Ca4PdN2 (Cmcm), As substituting for N, 12.5% As; rev-vdW-DF2; calculated largest gap near EF 0.379 eV; calculated HOMO-LUMO gap 0.379 eV
ZrAgZn2 (Fm-3m), (110) surface, 11.3 Å film; DFT (r2SCAN); electron work function 4.30 eV
Ag2TeSe4 (Pbam, no. 55), As substitutional on Se (AsSe) (2-fold site), substituted fraction x = 1/16; DFT (r2SCAN); mean separation between the doped site and its nearest neighbour (NN) 2.278 Å
W9Mo2Si16 (P1, no. 1), distant dopant pair; DFT (r2SCAN); closest separation of the Mo atom pair 3.340 Å
Pd3Bi2S2 (I213, no. 199); DFT (r2SCAN); a 8.390 Å; vs experiment: a = 8.31 Å (vymazalováite, cubic)
BaTi2Nb2O6 (Cmmm, no. 65), N substitutional on O (NO) (6-fold site), substituted fraction x = 1/18; SOGGA11 (remark: doubtful: it includes the strain energy of another functional's geometry); ΔE_sub 2.98 eV
cubic antiperovskite Sr3SnO, Si substitutional on Sn (SiSn), substituted fraction x = 1/7; BEEF-vdW (remark: doubtful: it includes the strain energy of another functional's geometry); ΔE_sub 1.09 eV
Ti3Zn2N (P4132, no. 213); hybrid DFT (HSE06); calculated energy band gap 0.00 eV
Mg2ScPd2 (P-3m1), (10-11) surface, 12.7 Å film; DFT (PBEsol); specific surface energy 1.15 J/m2
PtZnAg7 (Imm2, no. 44); DFT (r2SCAN); cell volume per atom 16.6 A^3/atom
Cd4Zn2Se5Te (P3m1); HSE12s; calculated largest gap near EF 0.826 eV; calculated HOMO-LUMO gap 0.826 eV
Ag2Cr2SiS6 (C2/m, no. 12), (010) facet, 15.4 Å thick layer; DFT (PBEsol) (remark: not the ground state); electron affinity χ 4.89 eV
AuAg8In3 (P3m1), neutral In-on-Ag antisite (site 3 of 8), 48-atom cell; DFT (r2SCAN); mean outward relaxation of the nearest neighbours around the defect 0.019 Å; max. displacement of host atoms 0.046 Å
La2PtZn3Ga4 (P-4m2, no. 115), neutral missing Ga atom (VGa) (site 2 of 3), 40-atom supercell, elemental reference states; hybrid DFT (HSE06) (remark: doubtful: it includes the strain energy of another functional's geometry); ΔEf 1.57 eV
GeSi3C (R-3m, no. 166), (11-20) facet, 3.6 Å thick layer; hybrid DFT (HSE06); electron work function 4.20 eV
ordered PbSe0.5Te0.5 (Pmm2, no. 25); hybrid DFT (HSE06); calculated largest gap near EF 0.867 eV; calculated HOMO-LUMO gap 0.867 eV; vs experiment: PbSe0.5Te0.5 (alloy, Fm-3m): band gap 0.3 eV (300 K, optical gap)
Y2Nb16C9 (R3m), far pair; DFT (PBEsol); density of electronic states g(E) within roughly 0.4 eV on either side of the Fermi level 0.626 states/eV per atom; defect–defect interaction energy (negative if attractive) -0.136 eV
As2OS2 (P1, no. 1), isolated sheet, 1-layer-thick film; HSE06+D3; electron affinity χ 3.36 eV
Li3AcP2 (P-3m1, no. 164); HISS; calculated energy band gap 1.49 eV
Ti2Ni-type Hf2Rh, Sc substitutional on Hf (ScHf) (6-fold site), substituted fraction x = 1/16; MS-B86bl (remark: doubtful: it includes the strain energy of another functional's geometry); ΔE_sub 0.09 eV
Pd4In3Al (P4/mmm), neutral Pd-on-In antisite (next to 1 Al, 5 In and 8 Pd), 32-atom cell; WC; density of electronic states g(E) within roughly 0.4 eV on either side of the Fermi level 0.370 states/eV per atom
ordered Sn0.125Ge0.6875Si0.1875 (Pm, no. 6), neutral missing Si atom (VSi) (next to 1 Ge, 1 Si and 2 Sn), periodic cell with 32 atoms; DFT (r2SCAN); mean outward relaxation of the nearest neighbours around the defect -0.289 Å; max. displacement of host atoms 0.455 Å
LaYO2Te (I4mm, no. 107), As substitutional on Te (AsTe), substituted fraction x = 1/5; DFT (PBEsol); calculated largest gap near EF 1.359 eV; calculated HOMO-LUMO gap 0.000 eV
ZnSnF6 (R-3), (10-10) surface, 7.6 Å film; hybrid DFT (HSE06); calculated energy band gap 4.29 eV